crystal  space group  case  experimental value  functional  remark  result
Hg2Cd3S2Te3  Imm2  -  -  DFT-PBEsol  -  Hill-averaged shear modulus GH 14.33 GPa; isotropic Young's modulus in the Voigt–Reuss–Hill (VRH) scheme 39.08 GPa; νH 0.364; polycrystalline longitudinal elastic wave velocity vl 3.210 km s⁻¹; isotropic aggregate VS 1.485 km s⁻¹; ΘD (elastic) 159.7 K
As3P  P-3m1  -  -  DFT (LDA)  doubtful: it relaxed to a cell whose proportions differ from the given one's by over 8%  density of states N(E) averaged over approximately EF ± 0.4 eV 0.184 states/eV per atom; highest Gamma-point phonon wavenumber of the calculated cell 363.3 cm-1
Hf2SnS3Se3  P3m1  (0001) biaxial strain, ε = +3%  -  rVV10  -  lowest Γ-point phonon frequency excluding acoustic modes (imaginary reported as negative) 18.66 cm-1
La2RuCuZn4  Amm2  -  -  DFT-r2SCAN  -  volume per atom 19.4 Å3/atom
Sr2Mg2Au2Si3Ge  C2  -  -  DFT-r2SCAN  -  D_calc 6.195 g cm⁻³; average nearest-neighbor distance 2.669 Å; unit cell dimension a 6.155 Å; b-axis length 10.96 Å; unit cell dimension c 6.155 Å; β (conventional cell) 90.70 °
TaMnIrAl  F-43m  +0.75% uniaxial strain along [111]  -  DFT-HSE06  without LO-TO splitting  highest phonon wavenumber at q = 0 (without LO–TO splitting) 322 cm-1
ordered Sn2.5Si0.5Pb2  R3m  -  -  rSCAN  -  volume per atom 36.2 Å3/atom
MgIn2S4  I-4  -  -  DFT-r2SCAN  -  static dielectric constant κ 7.9
ZnO  R3m  -  ZnO (P63mc): electronic permittivity 3.73; ZnO (zincite, P63mc): refractive index 2.004 (at 589 nm)  DFT-r2SCAN  doubtful  mean clamped-ion dielectric constant 4.405; n_avg (long-wavelength limit, mean over directions) 2.099
AlIn3P2AsSb  P1  -  -  DFT-HSE06  -  D_calc 4.848 g cm⁻³; average nearest-neighbor distance 2.497 Å; unit cell dimension a 6.007 Å; b-axis length 6.012 Å; unit cell dimension c 7.307 Å; In–neighbour distance averaged over the 4 closest atoms 2.644 Å
YSc3In2N6  P2/m  -  -  DFT-HSE06  -  unit cell dimension a 5.673 Å; b-axis length 3.261 Å; unit cell dimension c 7.944 Å; D_calc 6.073 g cm⁻³; average nearest-neighbor distance 2.276 Å; β (conventional cell) 90.19 °
Cu2ZnSiSeSTe2  Cm  -  -  PET-MAD-S 1.6+D3(BJ) (machine-learned potential)  -  E_f -0.37 eV/atom
TlPN2  Fd-3m  on the lattice of CsPN2  -  GAM  -  lowest Γ-point phonon frequency excluding acoustic modes (imaginary reported as negative) -71.65 cm-1
CoCuAl4  R-3m  -  -  DFT-HSE06  -  K0 107 GPa
TiCo4Ge3  I4/mmm  -  -  PBEsol+DMFT  -  largest local d moment surviving at long times in the paramagnet 0.363 Bohr magnetons; largest equal-time local magnetic moment of any d shell 1.579 Bohr magnetons; mass enhancement m*/m 1.621
CdHgZn2Te2Se2  P2  -  -  MACE-MPA-0+D3(BJ) (machine-learned potential)  -  E_f -0.39 eV/atom
Na2BaSrBi2  P-4m2  -  -  DFT-r2SCAN  -  E_f -0.87 eV/atom
Hg6S3Se2Te  P31m  -  -  PET-OMat-S (machine-learned potential)  -  elastic constant C44 11.90 GPa; νH 0.354; polycrystalline longitudinal elastic wave velocity vl 2.893 km s⁻¹; isotropic aggregate VS 1.375 km s⁻¹; ΘD (elastic) 148.4 K
AgGaS2  Cc  -  AgGaS2 (I-42d): volume 21.15 Å³/atom (diffraction)  PET-OMAD-S (machine-learned potential)  -  volume per atom 21.0 Å3/atom
MnNi3S4  P-43m  (110) biaxial strain, ε = -2.25%  -  DFT-PBEsol  -  lowest Γ-point phonon frequency excluding acoustic modes (imaginary reported as negative) 116.2 cm-1
ZrTaNb2N4  P4mm  -  -  OFR2  -  volume per atom 10.9 Å3/atom
NbSn2  I4/mmm  -  -  DFT-PBEsol  -  bulk resistivity at room temperature 14.2 μΩ cm
Zr2N2Se  P63/mmc  (0001) biaxial strain, ε = +0.5%  -  DFT-HSE06  without LO-TO splitting  highest phonon wavenumber at q = 0 (without LO–TO splitting) 672 cm-1
Ti2TaC3  Immm  -  -  DFT-HSE06  -  calculated band-gap energy 0.00 eV
TiCo5  Cmmm  at the lattice parameters of TiIr5  -  PET-OMat-S (machine-learned potential)  without LO-TO splitting  highest phonon wavenumber at q = 0 (without LO–TO splitting) 155 cm-1
InS  Pnnm  -  -  DFT-PBEsol  -  lowest Γ-point phonon frequency excluding acoustic modes (imaginary reported as negative) 40.77 cm-1; mean clamped-ion dielectric constant 10.51; n_avg (long-wavelength limit, mean over directions) 3.242
MgCdCu2O4  R3m  -  -  r2SCAN+rVV10  -  density of states N(E) averaged over approximately EF ± 0.2 eV 0.359 states/eV per atom; DOS spin polarization near EF -77.99 %; largest local spin magnetic moment μ_spin 0.650 Bohr magnetons
w-BN  P63mc  [11-20]–[1-100] shear strain: +1.5%  -  non-SCC DFTB (tight binding)  -  energy relative to the unstrained structure 1.385 meV atom⁻¹; shear stress σs 4.646 GPa
AuIrSe2  R-3m  -  -  PET-OMat-S (machine-learned potential)  -  elastic constant C44 14.41 GPa; νH 0.360; polycrystalline longitudinal elastic wave velocity vl 3.629 km s⁻¹; isotropic aggregate VS 1.695 km s⁻¹; ΘD (elastic) 199.8 K
CuAgTe4O10  P-1  -  -  rVV10  -  volume per atom 15.1 Å3/atom
ordered Ge0.25Si0.75  P-4m2  [100]–[001] shear strain: +4.5%  -  MN15  -  calculated smallest valence-to-conduction band gap at the same k-point 2.254 eV
V2Ni2PtPd  Pmm2  -1.5% biaxial strain in the (100) plane  -  OFR2  -  density of states N(E) averaged over approximately EF ± 0.2 eV 0.831 states/eV per atom; energy relative to the unstrained structure 7.379 meV atom⁻¹; mean in-plane stress σ∥ (positive = tensile) -6.082 GPa